Co2GaHf (#123), (001) biaxial strain, ε = +1.5% by PBEsol (remark: without LO-TO splitting) → highest-frequency Γ mode without LO–TO splitting 229 cm-1
CrVZr2 (#166) by HISS → D(E) averaged from about 0.4 eV below to about 0.4 eV above EF 0.510 states/eV per atom, spin polarisation in the vicinity of the Fermi level -22.35 %, maximum spin magnetic moment on a single atom 3.840 μB
AuKS2 (#127) by r²SCAN → average electron effective mass 0.68 m_0
Be2SSe (#122), P = 12 GPa by PBEsol → static dielectric constant 7.2
As2GaIn2P (#156) by PBEsol0 → calculated band gap 1.11 eV
Ag4SSe (#99) by r²SCAN → average volume per atom 23.5 Å^3/atom
CdNa2O4Sn (#82) by r²SCAN (remark: doubtful) → hole eff. mass (directional harmonic avg.) 1.306 m_0
Ag3Ti (#194), (0001) biaxial strain, ε = +1% by HSE03 (remark: doubtful) → energy relative to the unstrained structure 1.873 meV atom⁻¹, mean in-plane normal stress in the tension-positive convention 1.707 GPa
Cd4MnSe2Te3 (#44) by BEEF-vdW (remark: not the ground state) → maximum spin magnetic moment on a single atom 4.305 μB
Cs5AgI4 (I4/mmm) by r2SCAN-L → average volume per atom 57.4 Å^3/atom
F6SnZn (#148), (0001) biaxial strain, ε = -3% by r²SCAN (remark: without LO-TO splitting) → highest-frequency Γ mode without LO–TO splitting 613 cm-1
BaFeO3 (Pm-3m), -2.25% biaxial strain in the (001) plane by PET-OMat-S (machine-learned potential) → lowest optical-branch frequency at the BZ center (negative for an imaginary mode) 145.8 cm-1
Al3Ti4 (#191) by PBEsol+DMFT → calculated band gap 0.00 eV
PbSe2Sn (#123) by PET-OMAD-S (machine-learned potential) → average volume per atom 27.4 Å^3/atom
LaPtRhY (#38) by PBEsol → Poisson's ratio (Voigt–Reuss–Hill average) 0.363, polycrystalline longitudinal sound velocity 3.766 km s⁻¹, speed of sound (shear waves, polycrystal) 1.746 km s⁻¹, Debye temperature from elastic constants 208.2 K
InPS2Se2 (#1) by PBEsol → Voigt–Reuss–Hill shear modulus 11.70 GPa, Hill-averaged Young's modulus 29.47 GPa, Poisson's ratio (Voigt–Reuss–Hill average) 0.259, polycrystalline longitudinal sound velocity 3.009 km s⁻¹, speed of sound (shear waves, polycrystal) 1.715 km s⁻¹
orthorhombic GeS by LDA (remark: doubtful: it relaxed to a cell whose proportions differ from the given one's by over 8%) → average volume per atom 19.1 Å^3/atom; vs expt.: volume 20.48 Å³/atom (diffraction)
PtSTe3Ti (#156) by v2-sregTM → D(E) averaged from about 0.2 eV below to about 0.2 eV above EF 0.612 states/eV per atom, spin polarisation in the vicinity of the Fermi level 57.04 %, maximum spin magnetic moment on a single atom 0.218 μB
Mg3Pd6Ti2Zr (#71) by HSE06 → average volume per atom 16.2 Å^3/atom
Cr3TiW2 (#38) by r²SCAN → average volume per atom 13.6 Å^3/atom
InGaAl3As5 (Imm2) by PBEsol → lowest optical-branch frequency at the BZ center (negative for an imaginary mode) 49.75 cm-1
GaInNi2 (#123) by r²SCAN → phonon-induced electrical resistivity parallel to the basal plane at 300 K 9.713 uOhm cm, phonon-limited electrical resistivity ρc at 300 K 11.49 uOhm cm, λ 0.399, electron mean free path (EMFP) at 300 K 10.51 nm
AgAuNi2 (#225) by HSE06 → calculated band gap 0.00 eV
Co3Rh2 (#139) by LDA → net spin moment 0.93 Bohr magnetons per atom